Simulation summary

Bismuth at the tin position in zinc-blende SnC (site fraction 1/16) was studied in DFT-LDA (remark: doubtful: the moment doesn't fit the electron count, so bands are partly filled on this k-mesh), where its total spin moment per cell equals 0.681 μB and its max. atomic spin moment ms equals 0.060 μB.
Fluorine at the oxygen position (2-fold site) in InVO3 in R32 (with 4.17% fluorine) was studied in GGA-PBE, where its unit cell dimension a equals 5.384 Å, its cell length c equals 14.08 Å, its doped-site bond distance d_avg, averaged over the 2 nearest neighbours equals 2.136 Å and its lattice volume change on a per-atom basis equals 1.067 %.
brookite TiO2 in Pbca was studied in GGA-PBE, where its V/N equals 11.0 Å3/atom. Measurements on it find a volume of 10.72 Å³/atom (diffraction).
Within DFT-LDA, a 2D slab of Sb2SeTe2 in Pm (3L) (remark: doubtful) is found to have an ionization potential of 5.23 eV.
Within GGA-PBEsol, B substituting for C (site 3 of 3) in ZrTa4C5 in R-3m (20% B) is found to have a N(E) within ~0.4 eV of EF of 0.300 states/eV per atom.
t-Te was studied in PBE+D3(BJ), where its unit cell dimension a equals 4.311 Å and its cell length c equals 5.975 Å. Experimentally, it has a = 4.45, c = 5.9 Å (hexagonal).
In3Ga2AlP6 in C2 was studied in GGA-PBE, where its calculated energy gap equals 1.30 eV.
A (010) slab of NiAl3 in Pnma (11.1 Å thin film) was studied in GGA-PBE, where its ⟨dNN⟩ equals 2.416 Å, its slab thickness between the outermost nuclei equals 9.899 Å and its minimum distance between any two atoms equals 2.361 Å.
Within r2SCAN meta-GGA, oxygen at the nitrogen position (next to 1 P) in TiPN3 in Amm2 (site fraction 1/18) is found to have a calculated largest eigenvalue gap in the neighborhood of the Fermi level of 0.880 eV and a calculated energy separation between the highest filled and lowest empty states of 0.000 eV.
A (100) slab of orthorhombic MgSiN2 in Pna21 (5.3 Å thin film) was studied in PBE0@PBE, where its calculated smallest valence-to-conduction band gap at the same k-point equals 4.264 eV. As measured, MgSiN2 (Pna21) has a smallest direct gap of 6.35 eV (film, optical transmittance).
Phosphorus at the carbon position (site 5 of 5) in SiC in P3m1 (site fraction 1/20) was studied in GGA-PBE, where its unit cell dimension a equals 3.126 Å, its cell length c equals 12.78 Å, its doped-site bond distance d_avg, averaged over the 4 nearest neighbours equals 2.156 Å and its lattice volume change on a per-atom basis equals 3.004 %.
Within GGA-PBEsol, the (11-20) surface of GaAl2P3 in P3m1 (3.9 Å film) is found to have an ionization potential of 5.88 eV.
A (101) slab of Ta2Si in I4/mcm (5.9 Å thin film) was studied in r2SCAN meta-GGA, where its N(E) within ~0.2 eV of EF equals 0.813 states/eV per atom.
Fe3Ni4 in C2/m was studied in GGA-PBE, where its V/N equals 11.3 Å3/atom.
Cd3ZnSeS3 in Pmm2 was studied in GGA-PBE, where its incompressibility equals 54 GPa.
Within DFT-LDA, Sr3LaSi8 in C222 is found to have a density ρ of 4.059 g cm⁻³, a ⟨dNN⟩ of 2.577 Å, a unit cell dimension a of 6.145 Å, a unit-cell edge length b of 13.57 Å, a cell length c of 6.149 Å and an average distance from Sr to its 12 nearest neighbors of 3.231 Å.
A neutral oxygen interstitial defect in GaP (32-atom supercell, Ga-rich conditions) was studied in DFT-LDA (remark: doubtful: it includes the strain energy of another functional's geometry), where its defect formation energy equals -1.48 eV.
Within SevenNet-l3i5 (machine-learned potential), FePt4Co2Ni in P-4m2 (remark: doubtful: it relaxed to a cell whose proportions differ from the given one's by over 8%) is found to have a V/N of 13.3 Å3/atom.
Within GGA-PBE, a (100) slab of Ti3MoN2 in Imm2 (4.2 Å thin film) is found to have a surface energy σ of 1.76 J/m^2.
FeAs4 in C2/c was studied in GGA-PBEsol, where its incompressibility equals 112 GPa.
ScInO3 in R3c was studied in GGA-PBEsol, where its Hill shear modulus equals 70.87 GPa, its E_Hill equals 187.4 GPa, its stiffness matrix element C11 equals 295.7 GPa, its stiffness matrix element C12 equals 154.6 GPa and its stiffness matrix element C13 equals 118.9 GPa.
Within HSEsol, the (001) surface of NiWO4 in P2/c (4.9 Å film) (remark: not the ground state) is found to have a calculated energy gap of 3.62 eV. Experimentally, NiWO4 (P2/c) has an optical gap of 3.0 eV (from a Tauc plot that assumes an indirect gap, at room temperature, by optical absorption, on a platelet of compacted powder).
Within GGA-PBE, a (111) slab of L12 TaCo3 in Pm-3m (8.4 Å thin film) is found to have a surface energy σ of 2.76 J/m^2.
A (001) thin film of HfO2 (approximately 8 Å thick, with Ti on the outermost Hf sites) was studied in GGA-PBE, where its ionization potential equals 6.15 eV.